When Cd3TeS2 (Cmc21) (+1.2% uniaxial strain along [100]) is calculated with HSE06@PBE, the calculated minimum direct energy gap is 1.733 eV.
We ran GFN1-xTB (tight binding) on SiGe (Cm) (-3% uniaxial strain along [100]) (remark: doubtful: the gap is so narrow that the bands may be crossed or inverted) and found that its calculated minimum direct energy gap is 0.169 eV.
When Ag2TaNbO6 (R3, no. 146) (+1.5% (0001) biaxial strain) is calculated with HSE06 hybrid DFT, the calculated minimum direct energy gap is 3.454 eV.
When Ga3Al3PAs5 (P3m1, no. 156) is calculated with HSE06 hybrid DFT, the calculated minimum direct energy gap is 2.113 eV.
We ran optB86b-vdW on PbGeSi14 (P-42m, no. 111) (under uniaxial strain of +0.8% in the [001] direction) (remark: doubtful: the gap is so narrow that the bands may be crossed or inverted) and found that its calculated minimum direct energy gap is 0.061 eV.
We ran HSE06@PBE on S (P3_121, no. 152) and found that its calculated minimum direct energy gap is 3.152 eV.
When rock-salt SrSe (Fm-3m, no. 225) is calculated with PBE0, the calculated minimum direct energy gap is 4.594 eV. When it is measured, the smallest direct gap is 4.47 eV (NaCl structure, 2 K, at X).
When t-ZrO2 is calculated with GGA-PBE, the calculated minimum direct energy gap is 4.141 eV. As measured, ZrO2 (tetragonal, P42/nmc) has a smallest direct gap of 5.87 eV (film, nanostructure, 5 nm layers in Al2O3 nanolaminate, Al2O3 absorption subtracted, optical transmission and reflection).
When Zn5S3Te2 (R3m) is calculated with DFT-LDA (remark: doubtful: the gap is so narrow that the bands may be crossed or inverted), the calculated minimum direct energy gap is 0.122 eV.
When Sb4STe5 (Pm, no. 6) (under uniaxial strain of -1.5% in the [001] direction) is calculated with PBE0, the calculated minimum direct energy gap is 0.990 eV.
When h-BN (+1.5% (0001) biaxial strain) is calculated with DFT-LDA, the calculated minimum direct energy gap is 3.266 eV. In the lab, BN (hexagonal (layered), P63/mmc) shows a smallest direct gap of 6.42 eV (film, 300 K, photocurrent excitation spectroscopy).
When an ultrathin sheet of Ga2NCl is calculated with GLLB-SC, the calculated minimum direct energy gap is 3.398 eV.
We ran HSE06 hybrid DFT on ScGaAl2N4 (P-42m, no. 111) (pressure: 10 GPa) and found that its calculated minimum direct energy gap is 4.895 eV.
When InAlS3 (R3c) (+2% biaxial strain in the (0001) plane, other dimensions held) is calculated with PBE0@PBE, the calculated minimum direct energy gap is 3.114 eV.
We ran HSE06@PBE on Pb2SnHfO6 (R3m, no. 160) (under uniaxial strain of -3% in the [11-20] direction) (remark: doubtful: the step to a band edge, which was taken from another method's bands, may not hold here) and found that its calculated minimum direct energy gap is 4.430 eV.
When GeSi2N4 (Pm) is calculated with PBE0@PBE, the calculated minimum direct energy gap is 5.913 eV.